Simulation summary

According to PBEsol+D3, alpha-CdSO4 has a calculated bandgap energy of 3.13 eV. At the PBE level, Cd6Hg2MgZnTe10 in Pm, #6 (-2% biaxial strain parallel to (001)) (remark: doubtful: the gap is so narrow that the bands may be inverted) shows an average electron effective mass of 0.04 m_e. At the PBE level, BaAg2Al in R-3m, #166 shows a volume of 27.4 Å³/atom. According to PET-OMat-S (machine-learned potential), InGaAl4As6 in P3m1 has a bulk modulus B_0 of 62 GPa. According to PBEsol, HfSiO4 in Cmmm has a volume of 10.2 Å³/atom. In the lab, HfSiO4 (I41/amd) shows a volume of 10.73 Å³/atom (diffraction). At the PBEsol level, GaBi in Pm-3m, #221 shows a density of electronic states g(E) within roughly 0.2 eV on either side of the Fermi level of 0.558 states/eV per atom. At the RPBE level, CoAl4 in Ccce, #68 shows a density of electronic states g(E) within roughly 0.2 eV on either side of the Fermi level of 0.671 states/eV per atom. At the r2SCAN level, Ga4Al2P3As3 in P3m1 (+1% uniaxial strain along [11-20], other dimensions held) shows an average electron effective mass of 0.14 m_e. At the mBJ level, cubic perovskite KNiF3 in Pm-3m, #221 (uniaxial [110] strain of +1.2%) shows a magnetization M of 0.00 μB per atom. At the PET-OMAD-S (machine-learned potential) level, wurtzite ZnO in P63mc, #186 shows an elastic stiffness coefficient c44 of 33.56 GPa, a VRH Poisson's ratio of 0.377, an aggregate compressional wave velocity V_P of 5.820 km s⁻¹, a transverse acoustic velocity v_T in polycrystalline form of 2.591 km s⁻¹ and an elastic Debye temperature θ_D of 382.2 K. When it is measured, the C44 is 42.47 GPa (hexagonal, single crystal, 298 K), the Poisson's ratio is 0.358 (hexagonal, 293 K, polycrystal average from single-crystal data), the longitudinal speed of sound is 6.4 km/s (300 K), the transverse speed of sound is 2.833 km/s (wurtzite, single crystal, 293 K, Hill average from single-crystal constants, ultrasonic pulse) and the Debye temperature is 416 K (wurtzite, extrapolated to 0 K). At the PW91 level, InGaAlSb3 in Imm2, #44 shows a calculated bandgap energy of 0.22 eV. At the PBEsol level, ordered In0.5Al0.5Sb in P3m1, #156 (uniaxial [11-20] strain of +2%) shows a volume of 32.1 Å³/atom. According to HSE06, Ca2TeSe in P4mm (P4mm order with 50% unlike pairs) has a calculated lowest direct bandgap of 2.380 eV. According to PBE+SOC, Ti2SiGe in Pmmm (+4.5% shear strain between [010] and [001]) has a density of electronic states g(E) within roughly 0.2 eV on either side of the Fermi level of 0.540 states/eV per atom. According to Tersoff (force field), Ge3Si in C2/m (-3% biaxial strain in the (001) plane) has a total energy per atom referenced to zero strain of 22.75 meV/atom and a mean in-plane stress (negative in compression) of -5.726 GPa. According to PBEsol+D3(BJ), ordered Ba0.5Sr0.5F2 in Fd-3m, #227 (remark: doubtful: it includes the strain energy of another functional's geometry) has an enthalpy of formation of -3.93 eV atom⁻¹.